[HSE06@PBE] In2GaAl3N6 [No. 8], (001) plane strained biaxially by -1.5%: calculated minimum vertical band gap = 2.927 eV
[AM05] CsRbCl8 [No. 7], (100) plane strained biaxially by +0.75%: calculated minimum vertical band gap = 2.488 eV
[r2SCAN meta-GGA] Pb3SnTi2O9 [No. 35]: calculated minimum vertical band gap = 2.743 eV
[SCAN] lanthanum scandate [No. 167]: calculated minimum vertical band gap = 4.663 eV [expt.: LaScO3 (Pnma): band gap = 6.0 eV (onset of optical conductivity)]
[PBE0@PBE] SnGeSSe3 [No. 156]: calculated minimum vertical band gap = 1.759 eV
[vdW-DF-cx] InGaN2 [No. 156]: calculated minimum vertical band gap = 0.149 eV [expt.: In0.5Ga0.5N (alloy, wurtzite, P63mc): band gap = 1.75 eV (film, 295 K, optical absorption)]
[HSE06@PBE] MoSeTe [No. 160]: calculated minimum vertical band gap = 1.937 eV
[PBEsol+D3] Ge3SiO8 [C2/m], -2.4% uniaxial strain along [100], other dimensions held: calculated minimum vertical band gap = 2.180 eV
[HSE06@PBE] PbZnSnSe4 [I-4], -1% uniaxial strain along [001]: calculated minimum vertical band gap = 1.838 eV
[DFT-LDA] potassium sulphide [No. 225]: calculated minimum vertical band gap = 2.652 eV
[r2SCAN meta-GGA] B3Al2Sb5 [No. 5]: calculated minimum vertical band gap = 1.540 eV
[HSE06@PBE] WZ indium phosphide: calculated minimum vertical band gap = 1.311 eV [expt.: InP (P63mc): band gap = 1.42 eV (nanostructure, 300 K, photoluminescence)]
[HSE06@PBE] ZrSiC2 [P63mc]: calculated minimum vertical band gap = 1.343 eV
[HSE06 hybrid DFT] ScZnAlO4 [No. 160], (0001) plane strained biaxially by +2%: calculated minimum vertical band gap = 5.067 eV
[r2SCAN meta-GGA] K2AgInF6 [No. 225]: calculated minimum vertical band gap = 2.063 eV
[DFT (PBE)] wurtzite AlN [P63mc], -1.5% biaxial strain in the (0001) plane: calculated minimum vertical band gap = 4.359 eV [expt.: unstrained AlN (P63mc): band gap = 6.02 eV (298 K, direct)]
[DFT (PBE)] M'-YTaO4 [P2/c]: calculated minimum vertical band gap = 4.498 eV [expt.: YTaO4 (C2/c): band gap = 5.0 eV (transmittance)]
[HSE06@PBE] InGa3Se3S [No. 156], under 3 GPa: calculated minimum vertical band gap = 1.414 eV
[HSE06 hybrid DFT] ScPbAsI2 [P-6m2]: calculated minimum vertical band gap = 1.367 eV
[HSEsol] ScAl3O6 [No. 164]: calculated minimum vertical band gap = 5.962 eV
[DFT (PBEsol)] PbSnSTe [No. 12] (remark: doubtful: the gap is so narrow that the bands may be crossed or inverted): calculated minimum vertical band gap = 0.053 eV
[HSE06@PBE] MoW3S2Se6, two-dimensional crystal, +1.5% in-plane biaxial strain: calculated minimum vertical band gap = 1.865 eV
[PBE0@PBE] SnPS3 [P21/c], -0.75% biaxial strain in the (001) plane: calculated minimum vertical band gap = 3.239 eV
[mBJ] zinc germanium nitride [No. 160] (remark: doubtful: the gap is so narrow that the bands may be crossed or inverted): calculated minimum vertical band gap = 0.083 eV [expt.: ZnGeN2 (Pna21): band gap = 3.2 eV]
[HSE03] orthorhombic perovskite yttrium scandate: calculated minimum vertical band gap = 5.992 eV
[HSE06@PBE] SrCa3F8 [No. 221], [111] axis strained by +3%, remaining dimensions unchanged: calculated minimum vertical band gap = 9.148 eV
[GW (G0W0@PBE)] Zn2SnSiO6 [No. 146]: calculated minimum vertical band gap = 4.419 eV
[HSE06@PBE] w-boron nitride: calculated minimum vertical band gap = 9.905 eV [expt.: BN (hexagonal (layered), P63/mmc): smallest direct gap = 6.42 eV (film, 300 K, photocurrent excitation spectroscopy)]
[DFT (PBE)] lanthanum lutetium oxide [No. 156], +1.5% [11-20] uniaxial strain: calculated minimum vertical band gap = 4.284 eV [expt.: unstrained LaLuO3 (perovskite, Pnma): optical gap = 5.6 eV]
[rSCAN] Cs2Pb2H3Br3 [No. 25]: calculated minimum vertical band gap = 1.294 eV
[HSE06@PBE] NaInO2 [R-3m]: calculated minimum vertical band gap = 2.271 eV [expt.: NaInO2 (rhombohedral delafossite, R-3m): band gap = 3.9 eV (powder, diffuse reflectance spectroscopy)]
[PBEsol+D3] willemite-II silicon nitride: calculated minimum vertical band gap = 4.046 eV [expt.: Si3N4 (Fd-3m): band gap = 4.85 eV (powder, soft X-ray emission and absorption)]